Calculated properties

When Sr3BiBr3 (Pm-3m) is calculated with SG4, the lowest zone-centre optic mode frequency (negative when imaginary) is 36.23 1/cm, the mean high-frequency relative permittivity is 5.265, the zero-frequency electronic refractive index (directional average) is 2.295 and the optical birefringence (extraordinary minus ordinary) is 0.000. We ran HSE06 hybrid DFT on TlMgScCl6 (P312, #149) and found that its bulk modulus K is 18 GPa. We ran DFT (PBEsol) on Ti3Pt2CoAl3 (P-62m, #189) and found that its lowest zone-centre optic mode frequency (negative when imaginary) is 98.47 1/cm. We ran HISS on Au2ZnSnSTe3 (Cm, #8) (remark: doubtful) and found that its calculated E_g (direct) is 0.213 eV. When TiTaNbIr (F-43m, #216) (-1% biaxial strain in the (001) plane) is calculated with WC, the V/N is 16 Å³/atom. We ran DFT (PBEsol) on NiAs-type BeTe (P63/mmc) and found that its calculated electronic band gap is 0.0 eV. Experimentally, BeTe (F-43m) has a band gap of 2.8 eV (indirect). When InGaAl3As5 (Imm2, #44) is calculated with DFT (PBEsol), the bulk modulus K is 68 GPa. When SrAg2AlGe (C2) is calculated with HSE06 hybrid DFT, the electronic density of states near the Fermi level (within about 0.4 eV) is 0.322 states/eV per atom. When Ti3Co2Ag (P4/mmm, #123) is calculated with optPBE-vdW, the electronic density of states near the Fermi level (within about 0.4 eV) is 1.157 states/eV per atom, the spin polarization near E_F is 16.90 % and the maximum local spin moment is 0.734 μ_B. When BaMg2S3 (Immm, #71) is calculated with HSE06 hybrid DFT, the calculated E_g (direct) is 3.197 eV. We ran rev-vdW-DF2 on Pb2SiGeC2 (P3m1, #156) (remark: doubtful: it includes the strain energy of another functional's geometry) and found that its alloy formation enthalpy from the P3m1 parent compounds Pb2SiGe3 and Pb2SiC3 is -91.08 meV atom⁻¹. We ran DFT (PBEsol) on NiCo5 (P2/m, #10) and found that its bulk modulus K is 242 GPa. We ran PET-MAD-S 1.6 (machine-learned potential) on Cs2Ag2TiS4 (C222, #21) and found that its bulk modulus K is 25 GPa. When SbTe5 (P2/m, #10) (+3% biaxial strain in the (001) plane) is calculated with PET-OMAD-S (machine-learned potential), the V/N is 31 Å³/atom. When WC-type niobium nitride (P-6m2, #187) is calculated with r2SCAN meta-GGA, the V/N is 11 Å³/atom. In experiments on it, the volume is 10.44 Å³/atom (diffraction). We ran DFT (PBEsol) on YPdCd4 (F-43m, #216) and found that its electronic density of states near the Fermi level (within about 0.2 eV) is 0.662 states/eV per atom, its direction-averaged Drude plasma frequency is 3.511 eV and its ρ_0λ averaged over transport directions is 16.07 10⁻¹⁶ Ω m².